With LDA, we obtain for C2 Ga1 In1 Mn6 (space group Fm-3m, No. 225) (remark: doubtful: it includes the strain energy of another functional's geometry) an energy relative to the composition-weighted average of Mn3InC and Mn3GaC in their Pm-3m forms of 10.66 meV/atom.

Calculations on Al1 Co1 Ru1 (space group Cmcm, No. 63) ((001) in-plane biaxial strain of +0.8%) with GGA-PBEsol yield a net magnetic moment μ of 0.65 Bohr magnetons per atom.

Calculations on MgBe2ZnSe2S2 (space group P2) with r²SCAN yield an average volume per atom of 19.1 Å^3/atom.

With r²SCAN, we obtain for CdY4Se7 (space group Cm) a K_0 of 67 GPa.

With HSE, we obtain for SrZnPd2Ga (space group I-4m2) an E_form of -0.69 eV/atom.

With LDA, we obtain for Ga1 In1 Te3 (space group Cmc21, No. 36) (ε_[100] = +4.5%, uniaxial) an average volume per atom of 31.1 Å^3/atom.

Calculations on Cd5 Hg2 S6 Se1 (space group Imm2, No. 44) with HSE yield an average volume per atom of 26.1 Å^3/atom.

Calculations on SrPt3Al2 (space group P6/mmm) with HISS yield an average volume per atom of 18.1 Å^3/atom. Measurements on it find a volume of 18.02 Å³/atom (293 K, diffraction).

With GGA-PBEsol, we obtain for Ba1 Cu2 Sn2 (space group C2/m, No. 12) an E_form of -0.39 eV/atom.

With PET-OMat-S (machine-learned potential), we obtain for Ga2 Li2 Se1 Te3 (space group C2, No. 5) (remark: without LO-TO splitting) a maximum zone-center phonon frequency (no LO-TO splitting) of 324 1/cm.

Calculations on Ba1 In1 Pd1 Zn1 (space group R3m, No. 160) (lattice fixed to that of BaAuZnIn) with HSE yield a minimum optical phonon frequency ω_min at the Γ point (imaginary modes negative) of 52.06 1/cm.

With rVV10, we obtain for PoTeSe4 (space group P2/m) (+3.6% shear strain between [100] and [010]) an energy difference ΔE with respect to the unstrained lattice of 2.794 meV/atom and a shear stress component of 0.845 GPa.